compound & space group & case & method & result & measured \\
\hline
rhombohedral CdCN2 & R-3m & - & LDA & V/N 12.5 Å^3/atom & volume 13.10 Å³/atom (diffraction) \\
orthorhombic AuAsS & Pnma & constrained to the CuAsS lattice & r2SCAN+D4 & electronic density of states near the Fermi level (within about 0.4 eV) 0.172 states/eV per atom & - \\
tetragonal CoRu2Hf3 & P4/mmm & - & PET-OMat-S (machine-learned potential) & Hill-averaged shear modulus GH 80.22 GPa; polycrystalline Young's modulus (Hill) 209.0 GPa; stiffness matrix element C11 326.6 GPa; stiffness matrix element C12 107.1 GPa; stiffness matrix element C13 112.3 GPa; stiffness matrix element C33 275.0 GPa & - \\
monoclinic Ga2InTe2 & Cm & - & LDA & V/N 25.3 Å^3/atom & - \\
chalcopyrite ZnSnN2 & I-42d & -0.5% biaxial strain in the (001) plane & r2SCAN+D3(BJ) & energy relative to the unstrained structure 0.361 meV per atom; average in-plane stress (tensile positive) -0.872 GPa & - \\
triclinic SnAg2GeAs2 & P1 & - & PBEsol & E_f 0.13 eV/atom & - \\
monoclinic NbGaO4 & C2/m & - & r2SCAN & theoretical density 5.040 g/cm^3; mean nearest-neighbor separation 1.883 Å; lattice parameter along the a axis 12.49 Å; b-axis lattice constant 3.794 Å; c lattice constant 6.622 Å; conventional unit cell angle β 107.9 degrees & a = 12.66, b = 3.792, c = 6.615 Å (diffraction, on the paper's own axes) \\
CsScGeBr6 & P312 & - & MS2 & computed minimum vertical band gap 3.113 eV & - \\